1. CsCuF4 (space group I4/mcm): r2SCAN+rVV10 (remark: without LO-TO splitting) top zone-centre optical mode 679 1/cm
2. potassium barium platinum phosphide (K₂BaPt₃P₃) (space group P6̄m2): r2SCAN atomic volume 24 A^3/atom
3. RbPbCl₃ (rubidium lead trichloride) (space group R3c): HSE06 theoretical smallest valence-to-conduction band separation at the same k-point 3.71 eV
4. AlNaPo₂ (space group I4/mcm): r2SCAN, of the electrons alone, at long wavelengths double refraction 0.393, index of refraction (n) 2.900
5. potassium lithium lanthanum antimonide (KLi₂LaSb₂) (space group P3̄m1): r2SCAN+rVV10 E_f -1.0 eV per atom
6. palladium boride (Pd₂B) (space group P3̄m1): r2SCAN theoretical E_gap 0.0 eV
7. Rb2NbO3F (space group I4mm): HSE06 theoretical E_gap 3.0 eV
8. intermetallic Mg₂Pt₃CuBi₃ (space group P3m1): r2SCAN+rVV10 theoretical E_gap 0.0 eV
9. yttrium bismuth telluride (YBi₃Te₄) (space group Pm3̄m): PBE density 7.53 g/cm3, energy relative to competing phases 254 meV/atom, cohesive energy per atom 3.01 eV per atom, DOS at the Fermi level 0.77 per eV per atom
10. LiIrPtIn4 (space group P4/mmm): r2SCAN atomic volume 19 A^3/atom
11. intermetallic AgZn₃ (space group P6₃/mmc): PBEsol, quasi-harmonic to first order orientationally averaged linear TEC α at T = 300 K (GGA-PBEsol) 22.3 ×10⁻⁶ K⁻¹, mode-averaged Grüneisen parameter at 300 K calculated with the PBEsol functional 2.48
12. magnesium beryllium fluoride (MgBeF₄) (space group Cmcm): r2SCAN net magnetization 0.0 μ_B/atom
13. LiMgCdIn (space group R-3m): r2SCAN, for the best-conducting or the mean polarisation lowest plasmon energy ħω_p (highest-conductivity or averaged polarization) 10.25 eV
14. SbAsI₆ (space group R3): r2SCAN+rVV10 atomic volume 39 A^3/atom
15. cesium yttrium cadmium selenide (CsYCdSe₃) (space group Cmcm): HSE06 theoretical smallest valence-to-conduction band separation at the same k-point 3.14 eV; vs expt.: optical gap 2.54 eV (for light along the 11.1 Å axis, at an unstated temperature, by optical absorption, on a single crystal)
16. Y₂CBr₂ (space group P3̄m1): r2SCAN+rVV10 electron effective mass m* 0.52 m₀
17. indium tin fluoride (InSn₂F₅) (space group P1̄), gap: G0W0, wavelength: 589, thickness: 500: r2SCAN theoretical Kane energy E_P of the lowest direct interband transition 1.90 eV
18. NbBO₄ (space group I4₁/amd): HSE06 theoretical E_gap 4.2 eV
19. Ge₂SCl₂ (space group Cmcm): r2SCAN atomic volume 30 A^3/atom
20. lanthanum silver antimonide (LaAgSb₂) (space group P4/nmm): PBE density 7.56 g/cm3, energy relative to competing phases -88 meV/atom, cohesive energy per atom 3.78 eV per atom, DOS at the Fermi level 0.26 per eV per atom
21. indium tin tantalum oxide (InSn₂Ta₃O₁₀) (space group P4/mmm): r2SCAN VB1–VB2 splitting at the VBM 0.48 eV, minimum energy separation to the next conduction band for states near the CBM 0.00 eV, minimum VB1–VB2 splitting over states near the VBM 0.31 eV, absolute CBM offset between spin channels 0.00 eV, magnitude of the exchange splitting of the valence band edge 0.00 eV
22. BaSrTh2O6 (space group Pmc21): r2SCAN net magnetization 0.0 μ_B/atom
23. intermetallic ScHfBeAl₃ (space group R3̄m): PBEsol phonon-limited electrical resistivity at 300 K in the lowest-resistivity direction 40.94 μΩ cm, resistivity anisotropy ρ_max/ρ_min 1.23, ρ_ph(77 K) from Ziman's resistivity formula 4.65 μΩ cm, phonon-limited TCR at 300 K 0.40 % per K, Drude relaxation time at 300 K 12.3 fs, PBEsol plasma energy 3.01 eV
24. KLaZn2O4 (space group P-3m1): r2SCAN density 5.09 g/cm3, cohesive energy per atom 4.49 eV per atom
25. TlF (space group Cmcm): HSE06 theoretical smallest valence-to-conduction band separation at the same k-point 2.89 eV
26. strontium lanthanum copper antimonide (SrLaCu₂Sb₂) (space group P3̄m1): isotropic Eliashberg theory in PBEsol superconducting T_c within the isotropic approximation to Eliashberg theory 0.0 K
27. yttrium niobium nitride (YNbN₂) (space group P6₃/mmc): r2SCAN atomic volume 12 A^3/atom
28. Mg2PdP (space group Fm-3m): r2SCAN atomic volume 16 A^3/atom
29. Zn2P2S6 (space group C2/m): r2SCAN+rVV10 (remark: without LO-TO splitting) top zone-centre optical mode 568 1/cm; vs expt.: highest zone-centre phonon 580.4 cm⁻¹ (monoclinic layered, 10 K, Raman spectroscopy)
30. rutile tantalum dioxide, temperature: 1600: PET-MAD, by classical dynamics at 300 K coefficient of linear thermal expansion (CLTE) at 300 K from MD simulations using a universal machine-learning potential 3.9 ×10⁻⁶ K⁻¹
31. ZnSnF6 (space group R-3): r2SCAN density 4.66 g/cm3, energy relative to competing phases -78 meV/atom, cohesive energy per atom 3.94 eV per atom
32. barium strontium niobium oxide (Ba₃SrNb₂O₉) (space group P6₃/mmc): r2SCAN+rVV10 atomic volume 16 A^3/atom; vs expt.: volume 16.33 Å³/atom (diffraction)